Computed values

compound  symmetry  system  expt.  functional  result
BiIrTe  Pmn21  -  -  r2SCAN  magnetic moment 0.00 μB/atom
CaGdAu$_2$Ge$_2$  P3m1, #156  -  -  r2SCAN  largest atomic moment 7.08 μB; magnetisation 0.00 T; size of the spin polarisation at Fermi level 0.0 %; lead of parallel spins over the best other order -4 meV per magnetic atom
Ba3FeS5  I4/mcm  -  Ba3FeS5 (Pnma): volume = 27.94 Å³/atom (diffraction)  r2SCAN  volume 27.0 Å³/atom
PbCuO2Br  P21/m  -  -  r2SCANh  theoretical band gap 0.00 eV
CsPd$_2$Hg$_3$  P6/mmm, #191  -  -  PBEsol  volume 24.8 Å³/atom
Na$_2$HfCl$_6$  P2$_1$/c, #14  -  -  HSE06  theoretical band gap 5.50 eV
Mn$_2$CoH$_7$  Imm2, #44  double counting: fixed, kelvin: 600  -  PBEsol+DMFT at 600 K with a fixed double counting, paramagnetic  paramagnet's gap by DMFT 0.3 eV; paramagnet's largest lasting local moment along one axis by DMFT 4.1 μB; largest instantaneous local moment along one axis by DMFT 4.18 μB
KCo$_3$Ru$_4$O$_{12}$  Im-3, #204  -  -  r2SCAN  magnetic moment 0.00 μB/atom
ZrBr  P3m1, #156  -  -  PBE  formation energy -0.97 eV/atom
TlAgTe  Pnma, #62  -  -  r2SCAN+rVV10  shear modulus 12 GPa; Young's modulus 33 GPa
AuAsTe  Pca2$_1$, #29  -  -  optB88-vdW  theoretical band gap 0.18 eV
TlLuSe$_2$  P6$_3$/mmc, #194  -  -  r2SCAN+rVV10  volume 27.4 Å³/atom